First-principles data

At the DFT-HSE06 level, scheelite LaNbO₄ (+1.5% uniaxial strain along [001]) shows a theoretical Eg of 5.78 eV. When unstrained LaNbO4 (monoclinic fergusonite, C2/c) is measured, the band gap is 4.35 eV (powder, UV-vis diffuse reflectance).
According to HISS, ZrMoSi₂ (P2₁/m) (on the lattice of ZrTiSi2) has a theoretical Eg of 0.00 eV.
According to ωB97X, Mg₂Cd₂HgTe₅ (Imm2) (+0.8% biaxial strain in the (100) plane) (remark: doubtful: the k-mesh, or the interpolation on it, may be too coarse) has a theoretical Eg of 6.26 eV.
At the DFT-HSE06 level, W₂V₂SSe₇ (P3m1) (on the lattice of W2Mo2SSe7) shows a theoretical Eg of 0.00 eV.